Computed values

According to GGA-PBEsol, CsYHgF₆ (P312, trigonal) ([0001] axis strained uniaxially by +2%) has an ε_s of 7.
At the PET-OMat-S+D3(BJ) (machine-learned potential) level, ScI3 (R-3) (-1.5% biaxial strain in the (0001) plane) (remark: without LO-TO splitting) shows an ω_max(Γ) of 260 1/cm.
At the PET-OMat-S (machine-learned potential) level, V₂Sn (I4/mmm, tetragonal) ((100)-plane biaxial strain: +2%) shows a mean atomic volume of 16 A^3/atom.
At the GGA-PBEsol level, NbTiSb (P4/nmm, tetragonal) shows a formation energy of -0.3 eV atom⁻¹.
According to r²SCAN+rVV10, CoAs₂O₆ (P3̄1m, trigonal) (remark: not the ground state) has a mean atomic volume of 10 A^3/atom.
According to GGA-PBEsol, ZnCN₂ (C2/m, monoclinic) (remark: doubtful: it relaxed to a cell whose proportions differ from the given one's by over 8%) has a mean κ_lat (T = 300 K) of 5.518 W/(m·K), an isotropic average of the lattice thermal conductivity tensor at 300 K in the absence of isotopic disorder of 5.552 W/(m·K), a basal-plane (⊥ c) lattice thermal conductivity at T = 300 K of 4.143 W/(m·K) and a phonon thermal conductivity along the c-axis at 300 K of 7.454 W/(m·K).
According to HSE, Rb5InC2O6F2 (Pm) (remark: doubtful) has a conduction-band effective mass of 1.10 m_e.
At the GGA-PBEsol level, Ra₂YAsO₆ (Fm3̄m, cubic) shows a mass per unit volume of 8.396 g cm⁻³, a mean NN distance of 2.127 angstrom, a unit cell dimension a of 8.258 angstrom and an average As-site bond length (6 nearest neighbors) of 1.882 angstrom.
At the PBE0-1/3 level, SrSnWO₆ (P312, trigonal) shows a C33 of 99.23 GPa, a C44 of 35.61 GPa, a Poisson's ratio (Hill) of 0.305, a v_L (polycrystal) of 5.045 km/s, a shear sound speed (polycrystalline) of 2.671 km/s and a Debye temperature from elastic constants of 365.5 K.
At the PET-OMat-S (machine-learned potential) level, Ba₂V₃O₉ (P2₁, monoclinic) ([001] axis strained uniaxially by +2.25%) shows a strain-induced change in total energy of 2.452 meV atom⁻¹ and a uniaxial stress (tension positive) of 2.170 GPa.
According to EAM (force field), W2Al (P-3m1) has a mean atomic volume of 17 A^3/atom.
According to MACE-MPA-0 (machine-learned potential), SrLuO₄ (Cm, monoclinic) has an incompressibility of 71 GPa.
According to r²SCAN+rVV10, CdZnGeO₄ (Pmc2₁, orthorhombic) has a formation energy of -1.5 eV atom⁻¹.
At the GGA-PBEsol level, BaMgO₂ (Pnma, orthorhombic) shows a directional harmonic mean hole mass ⟨1/m_h*⟩⁻¹ of 1.355 m_e, a polycrystalline shear modulus in the Voigt-Reuss-Hill approximation of 42.21 GPa, a Young's modulus (Voigt–Reuss–Hill average) of 110.2 GPa, a structural energy difference relative to the P4/nmm form of 39.39 meV atom⁻¹ and a Poisson's ratio (Hill) of 0.306.
At the r²SCAN level, antiperovskite Co₃CuN (remark: without LO-TO splitting) shows an ω_max(Γ) of 672 1/cm.
According to r²SCAN, ordered Hg₀.₄Zn₀.₆S₀.₄Te₀.₆ (R3m, rhombohedral) (+1% (101̄0) biaxial strain, out-of-plane dimension fixed) (remark: without LO-TO splitting) has an ω_max(Γ) of 309 1/cm.
At the r²SCAN level, Ti₂Ru₄IrAl₃ (P4mm, tetragonal) shows a mean atomic volume of 14 A^3/atom.
According to HSE, TlCdBiCl₆ (P312, trigonal) has a theoretical minimum direct band gap of 4.465 eV.
According to PBEsol+SOC, V2Fe3Al (P4/mmm) has a magnetization M of 0.1 μ_B/atom.
At the HSE level, ordered Zn₀.₅Cd₀.₅SiP₁.₅As₀.₅ (P1, triclinic) shows a theoretical band gap of 2.0 eV.
According to GGA-PBEsol, ZrNbSb (I4/mmm, tetragonal) ((100)-plane biaxial strain: +2%) has a lowest optical phonon frequency at Γ (imaginary shown as negative) of 82.09 1/cm.
At the SevenNet-l3i5 (machine-learned potential) level, LuLaN2 (R-3m) shows an incompressibility of 142 GPa.
According to HISS, Mn₂Co₃Al (Cmmm, orthorhombic) (remark: doubtful: the cell isn't fully relaxed) has an electronic density of states near the Fermi level (within about 0.2 eV) of 0.273 states/eV per atom, a spin polarization ratio near the Fermi energy of -8.49 % and a maximum site-projected spin moment of 4.239 μB.
At the HSEsol level, Ni₄Ag (C2/m, monoclinic) shows a theoretical band gap of 0.0 eV.
At the r²SCAN level, Cs2SrCaI2Br4 (I4/mmm) shows a mean atomic volume of 43 A^3/atom.
According to HSE, B₃P₂Sb (P3m1, trigonal) (remark: doubtful: it includes the strain energy of another functional's geometry) has a formation energy of -0.1 eV atom⁻¹.
According to SOGGA, CuCdGaS₃ (Cm, monoclinic) (at the lattice parameters of CuCdAlS₃) has a theoretical band gap of 0.3 eV.
At the GGA-PBEsol level, LiTaSe₃ (R3c, rhombohedral) shows a conduction-band effective mass of 0.34 m_e.
At the HSE level, Co₂Si₃ (P3̄m1, trigonal) shows a mean atomic volume of 11 A^3/atom.
According to GGA-PBEsol, CaV₂O₆ (C2/m, monoclinic) has a unit cell dimension a of 10.32 angstrom, a unit cell dimension b of 3.621 angstrom, a lattice constant c of 7.171 angstrom, a mass per unit volume of 3.021 g cm⁻³, a mean NN distance of 1.777 angstrom and a β (conventional cell) of 102.5 degrees. Experimentally, it has a = 10.049, b = 3.671, c = 7.033 Å (powder XRD, on the paper's own axes).
At the GGA-PBEsol level, RbCdIrBr₆ (P312, trigonal) shows an ε_∞ (isotropic average) of 3.724 and a static refractive index n(0) averaged over directions of 1.930.
At the r²SCAN level, Al₄NPAs₂ (Amm2, orthorhombic) shows a mass per unit volume of 3.379 g cm⁻³, a mean NN distance of 2.172 angstrom, a unit cell dimension a of 3.747 angstrom, a unit cell dimension b of 7.518 angstrom, a lattice constant c of 10.56 angstrom and an average first-shell bond length around the Al site of 2.195 angstrom.